First-principles data

Task: estimate the DFT-r2SCAN result for AgAl$_3$As$_2$Se$_2$ (space group P$\bar{4}$m2).
Answer: E$_f$ -0.67 eV atom⁻¹

Task: estimate the DFT-HSE06 result for pyrophanite (manganese metatitanate).
Answer: E$_f$ -2.75 eV atom⁻¹
In experiments on MnTiO3 (R-3), the formation enthalpy is -1355.6 kJ/mol (298 K).

Task: estimate the DFT-r2SCAN result for ZrIr (space group Cmcm).
Answer: E$_f$ -0.97 eV atom⁻¹

Q: What does r2SCANh give for Ca$_3$FeO$_6$ (space group R$\bar{3}$)?
A: The E$_f$ is -2.28 eV atom⁻¹.

Q: What does DFT-r2SCAN give for orthorhombic strontium zirconium trioxide (space group Pnma)?
A: The E$_f$ is -3.60 eV atom⁻¹.
In the lab, SrZrO3 (Pnma) shows a formation enthalpy of -1768 kJ/mol (orthorhombic perovskite, powder, 298.15 K, emf third-law analysis combined with binary oxide data).

Task: estimate the DFT-r2SCAN result for LiAlTiO4 (space group Imma).
Answer: E$_f$ -3.09 eV atom⁻¹

Q: What does r2SCAN+rVV10 give for Na2Ti3Cl8 (space group R3m)?
A: The E$_f$ is -1.93 eV atom⁻¹.

Task: estimate the r2SCAN+U result for CaCuF$_4$ (space group I4/mcm).
Answer: E$_f$ -3.09 eV atom⁻¹